First-principles data

According to HSE06 hybrid DFT, NiAs-type titanium monoselenide (+2% biaxial strain in the (11-20) plane) has a cell volume per atom of 17.0 Å³ per atom. In experiments on unstrained TiSe (P63/mmc), the volume is 17.06 Å³/atom (diffraction).

According to DFT (PBEsol), Ta2NbZrGe2 in P4mm has a softest optical mode frequency at q = 0 (negative if unstable) of 95.35 cm^-1.

At the DFT-LDA level, KGaO2 in P63/mmc shows a softest optical mode frequency at q = 0 (negative if unstable) of 73.09 cm^-1.

According to PET-MAD-S 1.6 (machine-learned potential), Zn4Mg2Se4STe in P1 has a cell volume per atom of 24.3 Å³ per atom.

At the rev-vdW-DF2 level, infinite-layer CuCaO2 (+1% uniaxial strain along [100]) shows a cell volume per atom of 12.0 Å³ per atom.

According to HISS, VGeO4 in I-4 (-1% uniaxial strain along [001]) has a cell volume per atom of 18.5 Å³ per atom.

According to AM05, double perovskite ScBa2SbO6 (+1.5% biaxial strain in the (001) plane) has an average electronic part of the relative permittivity of 4.557, a mean long-wavelength refractive index of 2.135 and a refractive index difference ne − no of 0.006.

At the DFT (PBEsol) level, Ga2InAs3 in Pmm2 shows a softest optical mode frequency at q = 0 (negative if unstable) of 45.30 cm^-1, a directionally averaged lattice thermal conductivity κL at 300 K of 15.58 W/(m K) and an isotropic average of the lattice thermal conductivity tensor at 300 K in the absence of isotopic disorder of 15.66 W/(m K).

According to r2SCAN meta-GGA, YLuSi2O7 in C2 has a hole effective mass (harmonic mean over directions) of 2.554 m₀, a maximum zone-centre vibrational frequency of the computational cell of 1088 cm^-1 and a ΔH_mix relative to Y2Si2O7 (C2/m) and Lu2Si2O7 (C2/m) of -0.501 meV atom⁻¹.

According to r2SCAN meta-GGA, ordered AgCa0.5Sr0.5Cl3 in R3 has an E_f of -1.91 eV atom⁻¹.

According to LAK, SnGe7C4 in P3m1 (+1% uniaxial strain along [11-20]) has a calculated bandgap energy of 0.00 eV.

At the r2SCAN meta-GGA level, Sc2SbBi in P6_3/mmc (+1.5% biaxial strain in the (0001) plane) shows a lattice strain Δd/d0 of the (0001) planes of -1.248 %.